Computed values

Formula & Space group & System & Method & Remark & Result & measured \\
\hline
Rb2PtS2 & Immm & -1.2% uniaxial strain along [100] & HSE06@PBE & - & calculated electronic band gap 2.32 eV & - \\
coesite (silicon(IV) oxide) & - & (001) in-plane biaxial strain of -3% & HSE06@PBE & - & calculated smallest direct gap 8.092 eV & unstrained SiO2 (P42/mnm): optical gap 8.75 eV (single crystal, 290 K, optical absorption threshold) \\
C$_3$GeSi$_3$Sn & Pm & pressurized to 2.5 GPa & CHGNet 0.3.0 (machine-learned potential) & - & V/N 13.8 Å^3/atom & - \\
AgLiNb$_2$O$_6$ & R3 & cell parameters taken from NaLiNb$_2$O$_6$ & mBJ & doubtful & harmonic mean of the directional hole effective masses 2.564 m_0 & - \\
STeW & P-6m2 & - & hybrid DFT (HSE06) & doubtful: the gap is so narrow that the bands may be crossed or inverted & calculated electronic band gap 0.09 eV & - \\
BiSbO4 & Cmmm & - & SevenNet-l3i5+D3(BJ) (machine-learned potential) & - & V/N 14.3 Å^3/atom & BiSbO4 (C2/c): volume 12.86 Å³/atom (293 K, diffraction) \\
PtCu3 & Pm-3m & - & MS2 & - & V/N 12.2 Å^3/atom & - \\
SnCl2 & C2/m & on the lattice of VCl2 & rVV10 & - & average nearest-neighbor distance 2.731 Å; mean bond length between the Sn site and its 6 nearest neighbours 2.734 Å & - \\
AgLiS & Cmcm & - & PET-OMat-S (machine-learned potential) & doubtful: it relaxed to a cell whose proportions differ from the given one's by over 8% & Hill shear modulus 9.64 GPa; Young's modulus (Voigt–Reuss–Hill average) 24.83 GPa; VRH Poisson's ratio 0.288; polycrystalline longitudinal sound velocity 2.838 km/s; transverse elastic wave velocity in the polycrystal 1.547 km/s; θ$_D$^el 188.7 K & - \\
Pd (palladium) & - & - & DFT-PBE & - & bulk elastic modulus 171 GPa & bulk modulus 176 GPa (cast) \\
L12 NiPt$_3$ & Pm-3m & - & EAM (force field) & - & polycrystalline longitudinal sound velocity 4.348 km/s; transverse elastic wave velocity in the polycrystal 1.963 km/s; θ$_D$^el 274.2 K & - \\
ordered Si$_{0.75}$Ge$_{0.25}$O$_2$ & Cmmm & - & rigid-ion Morse (force field) & - & Hill shear modulus 149.5 GPa; Young's modulus (Voigt–Reuss–Hill average) 383.7 GPa; VRH Poisson's ratio 0.284; polycrystalline longitudinal sound velocity 10.40 km/s; transverse elastic wave velocity in the polycrystal 5.715 km/s; θ$_D$^el 925.2 K & - \\
AlGaInP$_3$ & Cm & - & DFT (r2SCAN) & - & ΔH$_f$ -0.52 eV/atom & - \\
GeSi$_3$TaTi$_3$ & Pm & - & DFT-PBE & - & V/N 15.3 Å^3/atom & - \\
Na4Mg2SeS3 & Pmm2 & - & DFT (r2SCAN) & - & V/N 25.3 Å^3/atom & - \\
ordered Ga$_{1.5}$Al$_{0.5}$O$_3$ & Cm & pressurized to 2.5 GPa & DFT-PBE & - & lattice constant a 12.23 Å; lattice parameter b 3.026 Å; unit-cell edge length c 5.814 Å; density ρ 5.285 g/cm^3; average nearest-neighbor distance 1.870 Å; minimum first-shell distance around Ga 1.847 Å & - \\
CrO$_6$PbSr$_2$ & Fm-3m & - & DFT (r2SCAN) & - & near-Fermi-level density of states (DOS, window half-width ≈ 0.2 eV) 0.485 states/eV per atom; spin polarization ratio near the Fermi energy 100 %; maximum site-projected spin moment 2.075 μB & - \\
Ge$_2$PdPt$_3$Si$_2$ & Pm & - & MACE-MPA-0 (machine-learned potential) & without LO-TO splitting & top zone-centre optical mode 339 1/cm & - \\
BiNaSeTe & R3m & - & DFT-PBE & - & V/N 30.6 Å^3/atom & - \\
GaTe (gallium monotelluride) & - & two-dimensional structure & DFT-PBE & - & harmonic mean of the directional hole effective masses 2.200 m_0 & - \\
Ca$_2$CdMgPd & Imm2 & - & DFT-PBEsol & - & density ρ 4.340 g/cm^3; average nearest-neighbor distance 2.891 Å; lattice constant a 4.478 Å; lattice parameter b 9.038 Å; unit-cell edge length c 6.112 Å; mean bond length between the Cd site and its 3 nearest neighbours 2.865 Å & - \\
CaIPZn & R3m & - & AM05 & - & conduction-band effective mass 0.48 m_0 & - \\
CoMoNiSi$_6$ & I4mm & pressurized to 6 GPa & DFT-PBEsol & - & V/N 13.2 Å^3/atom & - \\
ZrPtSe4 & P2/c & - & DFT (r2SCAN) & - & calculated smallest direct gap 0.578 eV & - \\
CuO (copper monoxide) & P4$_2$/mnm & - & r2SCAN+D3(BJ)-ATM & - & V/N 11.6 Å^3/atom & CuO (C2/c): volume 9.85 Å³/atom (diffraction) \\
CGe$_2$Si & R3m & - & LAK & - & near-Fermi-level density of states (DOS, window half-width ≈ 0.2 eV) 0.301 states/eV per atom; ⟨v$_F$⟩ 7.528 10⁵ m/s & - \\
AlInN$_3$Sc & C2/m & - & SevenNet-l3i5 (machine-learned potential) & without LO-TO splitting & top zone-centre optical mode 690 1/cm & - \\
ordered Ta$_{0.5}$Nb$_{0.5}$C & R-3m & - & DFT (LDA) & - & near-Fermi-level density of states (DOS, window half-width ≈ 0.2 eV) 0.338 states/eV per atom; ⟨v$_F$⟩ 7.449 10⁵ m/s & - \\
AsCs$_2$CuI$_6$ & Fm-3m & - & SevenNet-0 (machine-learned potential) & without LO-TO splitting & top zone-centre optical mode 119 1/cm & - \\
AlI$_2$Pb$_2$Pd$_3$ & Imm2 & - & rev-vdW-DF2 & - & lattice constant a 4.108 Å; lattice parameter b 4.463 Å; unit-cell edge length c 23.01 Å; density ρ 7.984 g/cm^3; average nearest-neighbor distance 2.779 Å & - \\
GeIr$_2$Ni$_6$Si$_7$ & Pm & (001) in-plane biaxial strain of -1% & DFT (r2SCAN) & - & near-Fermi-level density of states (DOS, window half-width ≈ 0.4 eV) 0.254 states/eV per atom; strain energy 2.507 meV atom⁻¹; average in-plane normal stress (+ tensile, − compressive) -3.227 GPa & - \\
C$_3$GeSn$_4$ & R3m & (0001) in-plane biaxial strain of +2.4% & DFT (LDA) & doubtful & strain energy 12.04 meV atom⁻¹ & - \\